Simulation summary

Compound, Space group, Case, Theory, Remark, Result, lab value
GeAs, P63/m, In on Ge's site, "the study of a defect (r2SCAN, against HSE06's band edges)", -, "defect's formation energy in mid-gap, under the growth that favours it 0.90 eV", -
Hf2GaGe2Te, Cmcm, -, r2SCAN+rVV10, -, magnetic moment 0.0 μB/atom, -
W3MoSe8(0001) slab, P-6m2, -, r2SCAN+rVV10, -, semilocal electron affinity 4.06 eV; semilocal ionisation energy 4.89 eV, -
ZnS, Pnma, -, rev-vdW-DF2, -, density 3.88 g/cm³; energy above competing phases 124 meV/atom, "ZnS (α, wurtzite, P63mc): density 4.08 g/cm³"
In2Se5, C2/c, -, r2SCAN+rVV10, -, density 5.21 g/cm³; energy above competing phases 24 meV/atom; cohesive energy 3.14 eV/atom, -
CsHf2N3, R3m, -, r²SCAN, -, bulk modulus 136 GPa, -
CdGe2I2Br4, P-3m1, -, r2SCAN+D4, -, calculated band gap 2.5 eV, -
TiPd4In3, Pmmn, -, r²SCAN, -, volume 17 Å³/atom, -
Ag2BeSiS4, Pc, -, r2SCAN+rVV10, -, density 4.17 g/cm³; energy above competing phases 7 meV/atom; cohesive energy 4.07 eV/atom, -
Tc2Ru12Rh2Si16H, I4mm, spin-unpolarized, r²SCAN, -, volume 12 Å³/atom, -
Cd3Zn4Al4Se12, P1, -, DD-r2SCANH with spin-orbit coupling, -, calculated band gap 3.3 eV, -
BeCoAlO4, Pnma, "(100) surface, no spin", r²SCAN, -, surface energy 2.3 J/m2, -
Al2HfO5, Cmcm, -, HSEsol, without LO-TO splitting, highest zone-center phonon 880 cm-1, -
Hf2W3Ru, R-3m, -, r²SCAN, -, shear modulus 81 GPa; Young's modulus 218 GPa, -
NaCu4Sb, F-43m, face: (1 0 0), "a learned potential, on slabs that it relaxed and DFT didn't", -, "mean surface energy of the equilibrium shape, from slabs that a learned potential relaxed and DFT didn't 1.14 J/m²; share of the equilibrium shape on its main form of face, from slabs that a learned potential relaxed and DFT didn't 46 %; flatness of the equilibrium shape, from slabs that a learned potential relaxed and DFT didn't 1; elongation of the equilibrium shape, from slabs that a learned potential relaxed and DFT didn't 1; sphericity of the equilibrium shape, from slabs that a learned potential relaxed and DFT didn't 0.98; share of the equilibrium shape on {100}, from slabs that a learned potential relaxed and DFT didn't 20 %", -
Mg6Cd2Ti4O7, P-3m1, -, r²SCAN, -, magnetic moment 0.0 μB/atom, -
Mg11Zn4TiS16, P1, (1-10) surface, r²SCAN, -, surface energy 0.6 J/m2, -
Ba3Nb2VO9, P-3m1, -, r²SCAN, -, density 6.48 g/cm³; energy above competing phases 12 meV/atom; cohesive energy 6.42 eV/atom, -
Ti2Ir2PtZn(11-2) slab, C2/m, -, RPBE, -, adsorption energy of CO by RPBE -1.58 eV, -
Mg9W12(OH)2S24Br16, C2, -, r²SCAN, -, magnetic moment 0.0 μB/atom, -
V2Si2O8(OH)2·H2O(001) slab, P21212, -, r2SCAN+U+rVV10, -, ionization potential 7.4 eV, -
W8Sb16O47S, P1, -, r2SCANh, -, calculated band gap 2.0 eV, -
SrAcAlTiO6(112) slab, P42/mmc, -, r²SCAN, -, surface energy 1.6 J/m2, -
AlB2-type ThNi2(0001) slab, -, spin-unpolarized, r²SCAN, -, surface energy 1.6 J/m2, -
Ac2O3, P-3m1, -, r2SCAN+rVV10, -, volume 18 Å³/atom, volume 18.16 Å³/atom (diffraction)
BaSb2Te4, Cmcm, "neutral Sb vacancy, Sb-rich", r2SCAN+rVV10, -, formation energy 1.2 eV, -
NaGaO2, Pna21, start: r²SCAN, GW (G₀W₀@r2SCAN), -, calculated band gap 5.8 eV, -
SiOTe, P21/c, -, r2SCAN+rVV10, -, calculated band gap 1.8 eV, -
InGaP2, P-42c, spin-unpolarized, r²SCAN, -, formation energy -0.4 eV/atom, -
dolomite-type BaSn(BO3)2(10-14) slab, -, -, r²SCAN, -, ionization potential 6.0 eV, -
BaSi3O7, P21/c, -, HSE, -, volume 15 Å³/atom, -
NiSb23O33(OH)3·H2O, P1, -, r²SCAN, -, volume 16 Å³/atom, -